DFT results

When TaMo3 in Pm-3n is calculated with DFT (PBEsol) (remark: without LO-TO splitting), the highest phonon wavenumber at q = 0 (without LO–TO splitting) is 257 cm⁻¹. We ran rigid-ion Morse (force field) on orthorhombic ZrTiO4 in Cmmm (uniaxially strained by -0.75% along [001]) (remark: without LO-TO splitting) and found that its highest phonon wavenumber at q = 0 (without LO–TO splitting) is 912 cm⁻¹. Experimentally, unstrained ZrTiO4 (zirconium titanate, Zr/Ti disordered, Pbcn) has a highest zone-centre phonon of 790 cm⁻¹ (powder, Raman spectroscopy). When cubic CsPbCl3 in Pm-3m (under biaxial strain of -0.8% in the (001) plane) is calculated with SevenNet-0 (machine-learned potential) (remark: without LO-TO splitting), the highest phonon wavenumber at q = 0 (without LO–TO splitting) is 118 cm⁻¹. When orthorhombic YScGaN3 in Imm2 is calculated with PET-OMat-S+D3(BJ) (machine-learned potential) (remark: without LO-TO splitting), the highest phonon wavenumber at q = 0 (without LO–TO splitting) is 585 cm⁻¹. When a 2D sheet of BiSbTe3 is calculated with PET-OMAD-S+D3(BJ) (machine-learned potential) (remark: without LO-TO splitting), the highest phonon wavenumber at q = 0 (without LO–TO splitting) is 180 cm⁻¹. We ran PET-OMat-S (machine-learned potential) on orthorhombic ZrW3Si2Ge2 in Pmm2 (remark: doubtful: it relaxed to a cell whose proportions differ from the given one's by over 8%; without LO-TO splitting) and found that its highest phonon wavenumber at q = 0 (without LO–TO splitting) is 389 cm⁻¹. We ran MACE-MPA-0 (machine-learned potential) on cubic MoPtSi in F-43m (remark: without LO-TO splitting) and found that its highest phonon wavenumber at q = 0 (without LO–TO splitting) is 235 cm⁻¹. When BaB12Si in P4/mmm is calculated with SevenNet-l3i5 (machine-learned potential) (remark: without LO-TO splitting), the highest phonon wavenumber at q = 0 (without LO–TO splitting) is 1193 cm⁻¹.